cubic BiIrTi [F-43m] was studied in GGA-PBEsol (remark: doubtful), where its total (electronic + ionic) dielectric constant equals 30.3.

Within PET-OMAD-S (machine-learned potential), rhombohedral Al₅As₂N₂Sb [R3m] is found to have a bulk modulus of 77 GPa.

cubic Ga₄Mn [Im-3m] (at 4 GPa) was studied in DFT-LDA, where its electronic density of states near the Fermi level (within about 0.4 eV) equals 0.495 states/eV per atom and its highest spin magnetic moment among all atomic sites equals 0.632 μB. Experimentally, Ga4Mn (Im-3m) has an ordered moment of 0.8 μB (for Mn, at 1.5 K, by neutron powder diffraction, on a polycrystal).

triclinic F₄S₃SeZn₄ [P1] was studied in HSE (remark: doubtful: it includes the strain energy of another functional's geometry), where its energy relative to the composition-weighted average of ZnSeF and ZnSF in their C2 forms equals 2.765 meV atom⁻¹.